1. ThPaC$_{2}$ [R-3m]: PBEsol, at 300 K with vibrations PBEsol volume at room temperature including vibrational effects 17.27 Å^3/atom
2. TmB2C2 [No. 127]: PBEsol, at 300 K with vibrations PBEsol volume at room temperature including vibrational effects 9.71 Å^3/atom [experimental value: volume 9.86 Å³/atom (diffraction)]
3. TbOsPO [P4/nmm]: PBEsol, at 300 K with vibrations PBEsol volume at room temperature including vibrational effects 15.51 Å^3/atom
4. BaIrIn4 [Pmma]: PBEsol, at 300 K with vibrations PBEsol volume at room temperature including vibrational effects 25.11 Å^3/atom [experimental value: volume 25.03 Å³/atom (273 K, diffraction)]
5. NaLaO$_{2}$ [Fd-3m]: PBEsol, at 300 K with vibrations PBEsol volume at room temperature including vibrational effects 16.70 Å^3/atom
6. TbNi2In [No. 225]: PBEsol, at 300 K with vibrations PBEsol volume at room temperature including vibrational effects 16.74 Å^3/atom
7. PrRhAs [I4$_{1}$md]: PBEsol, at 300 K with vibrations PBEsol volume at room temperature including vibrational effects 21.15 Å^3/atom
8. Ni$_{2}$P [P-62m]: PBEsol, at 300 K with vibrations PBEsol volume at room temperature including vibrational effects 10.92 Å^3/atom [experimental value: volume 11.17 Å³/atom (diffraction)]
9. Li2RhSb [F-43m]: PBEsol, at 300 K with vibrations PBEsol volume at room temperature including vibrational effects 15.05 Å^3/atom
10. YNiN [P42/mmc]: PBEsol, at 300 K with vibrations PBEsol volume at room temperature including vibrational effects 14.13 Å^3/atom
11. Yb$_{2}$Pb [P6$_{3}$/mmc]: PBEsol, at 300 K with vibrations PBEsol volume at room temperature including vibrational effects 28.59 Å^3/atom [experimental value: Yb2Pb (Pnma): volume 31.09 Å³/atom (diffraction)]
12. Y$_{4}$Rh$_{9}$Ge$_{5}$ [R-3m]: PBEsol, at 300 K with vibrations PBEsol volume at room temperature including vibrational effects 16.84 Å^3/atom
13. Tm4IrHg3 [P4/mmm]: PBEsol, at 300 K with vibrations PBEsol volume at room temperature including vibrational effects 22.37 Å^3/atom
14. NaHgBi [P6$_{3}$mc]: PBEsol, at 300 K with vibrations PBEsol volume at room temperature including vibrational effects 28.29 Å^3/atom
15. Na$_{2}$SrHgSb$_{2}$ [P3m1]: PBEsol, at 300 K with vibrations PBEsol volume at room temperature including vibrational effects 28.00 Å^3/atom
16. Y3Os [Pnma]: PBEsol, at 300 K with vibrations PBEsol volume at room temperature including vibrational effects 25.98 Å^3/atom